Simulation summary

Formula & Space group & System & observed & Method & Result \\
\hline
Ba3IrMn2O9 (barium iridium manganese oxide) & R3m, No. 160 & -1.5% (0001) biaxial strain & - & DFT-PBEsol & mean atomic volume 13 Å^3/atom \\
Na2ZnSiO4 (sodium zinc orthosilicate) & Pc, No. 7 & -1.2% (001) biaxial strain & - & HSE06@PBE & calculated bandgap 5.2 eV \\
rutile cobalt fluoride & - & - & volume = 11.69 Å³/atom (diffraction) & SevenNet-l3i5 (machine-learned potential) & mean atomic volume 12 Å^3/atom \\
As5Cr6P & R32, No. 155 & - & - & SevenNet-l3i5 (machine-learned potential) & bulk modulus B0 94 GPa \\
wurtzite silicon carbide & - & -1.5% (0001) biaxial strain & unstrained SiC (P63mc): volume = 10.34 Å³/atom (diffraction) & DFT-PBE & mean atomic volume 10 Å^3/atom \\
Ir-Rh-Pt compound IrRhPt6 & P-6m2, No. 187 & - & - & DFT-PBEsol & mean atomic volume 15 Å^3/atom \\
K2NiF4-type barium orthostannate & - & (001) in-plane biaxial strain of -3.6%, no out-of-plane cell relaxation & - & CHGNet 0.3.0+D3(BJ) (machine-learned potential) & strain energy 34.71 meV atom⁻¹; average in-plane stress (tensile positive) -10.61 GPa \\
InAlO3 (indium aluminum oxide) & R3c, No. 161 & +0.5% (0001) biaxial strain & - & DFT-PBE & mean atomic volume 11 Å^3/atom \\